Computed values

Compound, Symmetry, Case, Functional, Remark, Theoretical energy gap [eV], measured
WB2, R-3m, -, LDA (VWN), -, 0.00, "WB2 (P63/mmc): band gap 0 eV (metallic, no gap)"
ordered Al0.5Ga0.5N, Pmc21, -, evGW0@r2SCAN, -, 4.80, -
NiAg3In2, Pm, on the lattice of AuAg3In2, HSE06, -, 0.00, -
Na3As-type Na3Sb, -, at 8 GPa, HSE06, -, 1.76, "Na3Sb (α, P63/mmc) at ambient pressure: band gap 1.1 eV"
CaNiAu, Imma, -, HSE06, -, 0.00, -
Sr2RhAg, P4/mmm, -, HSE06, -, 0.00, -
MgB2Se4, I4/m, -, B3LYP+SOC, -, 2.65, -
Ca2Hg2SiGe, P-6m2, -, HSE12+SOC, -, 0.00, -
Ba2Ag5BiSe6, C2/m, -, DD-RSH-CAM, -, 1.88, -
Mg2Cu3S4Te, R3m, -3% uniaxial strain along [0001], HSE06, -, 0.00, -
RbVN2, I-42d, -, r²SCAN, -, 0.86, -
TaCu3, Fm-3m, -, r²SCAN, -, 0.00, -
Cs5AgCl4, I4/mmm, -, GW (G₀W₀@r2SCAN), -, 3.45, -
1T-HfSe2, P-3m1, at 2 GPa, rev-vdW-DF2, doubtful: two programs disagree under rev-vdW-DF2, 0.08, HfSe2 (P-3m1) at ambient pressure: band gap 1.13 eV
Pd2B, Pnnm, "-3.6% biaxial strain in the (100) plane, other dimensions held", HSE06, -, 0.00, -
cubic perovskite CsCdCl3, -, "+4.5% biaxial strain in the (001) plane, other dimensions held", HSE06@PBE, -, 2.75, unstrained CsCdCl3 (P63/mmc): optical gap 4.75 eV (optical absorption)